{"compound": "PbO", "system": "sheet", "method": "DFT-PBEsol", "electron affinity [eV]": 2.04}
{"compound": "PbSr3F8", "space_group": "Pm-3m", "method": "LDA (VWN)", "mean electron mass [electron masses]": 1.04}
{"compound": "KSbSe2", "space_group": "P2/c", "system": "-3% biaxial strain in the (100) plane", "method": "DFT-PBE", "energy relative to the unstrained cell [meV/atom]": 5.463, "mean in-plane stress, positive in tension [GPa]": -0.860}
{"compound": "HfSi3O8", "space_group": "Immm", "method": "PBE0@PBE", "calculated smallest direct gap [eV]": 6.367}
{"compound": "Rb2SeBr6", "space_group": "Fm-3m", "system": "lattice parameters set to K2SeBr6 values", "method": "HSE06@PBE", "calculated smallest direct gap [eV]": 2.986}
{"compound": "NaNO2", "space_group": "Imm2", "system": "+0.8% uniaxial strain along [010]", "method": "HSE06@PBE", "calculated smallest direct gap [eV]": 4.608, "expt.": "unstrained NaNO2 (Imm2): optical gap = 3.14 eV (293 K)"}
{"compound": "TaScSe2Te2", "space_group": "P3m1", "system": "uniaxial strain ε = -1% along [11-20]", "method": "PBE+D3(BJ)", "energy relative to the unstrained cell [meV/atom]": 0.727, "uniaxial stress, positive in tension [GPa]": -0.803}
{"compound": "AlSc2P3", "space_group": "P-6m2", "system": "at a pressure of 10 GPa", "method": "DFT-PBEsol", "volume [Å³ per atom]": 16.4}
{"compound": "AlInO3", "space_group": "R32", "method": "WC", "remark": "doubtful: it includes the strain energy of another functional's geometry", "energy of formation [eV per atom]": -2.27}
{"compound": "Ti2ZrSr3O9", "space_group": "P4/mmm", "system": "-3% (001) biaxial strain", "method": "PET-OMAD-S (machine-learned potential)", "volume [Å³ per atom]": 12.0}
{"compound": "Pb2ZrTiO6 (PZT 50/50)", "space_group": "Pmm2", "method": "DFT-PBEsol", "energy of formation [eV per atom]": -2.48}
{"compound": "HfSiO4 (hafnium silicate)", "space_group": "P-4m2", "method": "HSE06@PBE", "calculated smallest direct gap [eV]": 4.095}
{"compound": "Sn3GeSi3", "space_group": "Cm", "method": "DFT-PBEsol", "energy of formation [eV per atom]": 0.10}
{"compound": "TaInS2Se2", "space_group": "Pm", "system": "+1% (100) biaxial strain", "method": "PBE+D3(BJ)", "remark": "without LO-TO splitting", "top optical phonon [cm⁻¹]": 326}
{"compound": "Si3C2Ge", "space_group": "I-4m2", "system": "-4.5% (001) biaxial strain", "method": "DFT (LDA)", "volume [Å³ per atom]": 12.4}
{"compound": "Y5Fe2Co3Ge", "space_group": "Cmcm", "method": "DFT-PBE", "largest spin moment on one atom [μB]": 1.570}
{"compound": "NbZrBaNaO6", "space_group": "F-43m", "method": "DFT-HSE06", "calculated band gap [eV]": 3.81}
{"compound": "SiGeC14", "space_group": "Imm2", "system": "+3% (001) biaxial strain", "method": "HSE06@PBE", "calculated smallest direct gap [eV]": 2.637}
{"compound": "In2SrP2", "space_group": "P6_3/mmc", "system": "uniaxial strain ε = +3% along [0001]", "method": "DFT-PBE", "mean electron mass [electron masses]": 0.08}
{"compound": "CuInSSe", "space_group": "Cc", "method": "SevenNet-0 (machine-learned potential)", "energy of formation [eV per atom]": -0.47}
{"compound": "Zn2STe", "space_group": "P-4m2", "system": "-3% (001) biaxial strain", "method": "HSE06@PBE", "calculated smallest direct gap [eV]": 1.643}
{"compound": "rock-salt PbSe", "space_group": "Fm-3m", "method": "DFT-r2SCAN", "volume [Å³ per atom]": 29.5, "expt.": "volume = 28.71 Å³/atom (diffraction)"}
{"compound": "rock-salt BaS", "space_group": "Fm-3m", "system": "+2% uniaxial strain along [001]", "method": "DFT-PBEsol", "lowest optical phonon at the zone centre (negative if imaginary) [cm⁻¹]": 118.6, "mean electronic relative permittivity": 4.963, "expt.": "unstrained BaS (rock-salt, Fm-3m): electronic permittivity = 4.64"}
{"compound": "GeBi2Te4", "system": "freestanding sheet", "method": "rev-vdW-DF2", "hole mass (harmonic mean over directions) [m_e]": 0.579, "mean in-plane Young's modulus of the sheet [N/m]": 76.70}
{"compound": "TiNbN2", "space_group": "I41/amd", "method": "MS2", "density of states within about 0.2 eV of the Fermi level [states/eV per atom]": 0.460}
{"compound": "Mo2Nb2S3Se5", "space_group": "P3m1", "method": "DFT-r2SCAN", "remark": "doubtful", "density of states within about 0.4 eV of the Fermi level [states/eV per atom]": 0.350}
{"compound": "Ta2O5 (tantalum pentoxide)", "space_group": "Cmmm", "system": "uniaxial strain ε = +2% along [010]", "method": "PET-OMAD-S (machine-learned potential)", "energy relative to the unstrained cell [meV/atom]": 4.204, "uniaxial stress, positive in tension [GPa]": 4.875}
{"compound": "WO3", "space_group": "Pm-3m", "method": "DFT-PBEsol", "lattice constant a [Å]": 3.794, "density [g/cm³]": 7.049, "mean distance to the nearest neighbour [Å]": 1.897, "expt.": "a = 3.772 Å (powder); WO3 (monoclinic, P21/c): density = 7.2 g/cm³"}
{"compound": "SnAl2ZnO6", "space_group": "P-3m1", "system": "-2% (0001) biaxial strain", "method": "SevenNet-l3i5+D3(BJ) (machine-learned potential)", "volume [Å³ per atom]": 11.1}
{"compound": "beta′-CdAg", "method": "PBE+D3(BJ)", "remark": "without LO-TO splitting", "top optical phonon [cm⁻¹]": 141}
{"compound": "Mo3HfN4", "space_group": "P2/m", "method": "SevenNet-0 (machine-learned potential)", "shear modulus (Hill average) [GPa]": 127.1, "Young's modulus (Hill average) [GPa]": 337.8, "Poisson's ratio (Hill average)": 0.329, "longitudinal speed of sound in a polycrystal [km/s]": 6.933, "transverse speed of sound in a polycrystal [km/s]": 3.499, "elastic Debye temperature [K]": 534.3}
{"compound": "Sb2SeTe2", "system": "sheet, +2.4% biaxial strain in its plane", "method": "DFT-HSE06", "calculated smallest direct gap [eV]": 1.172}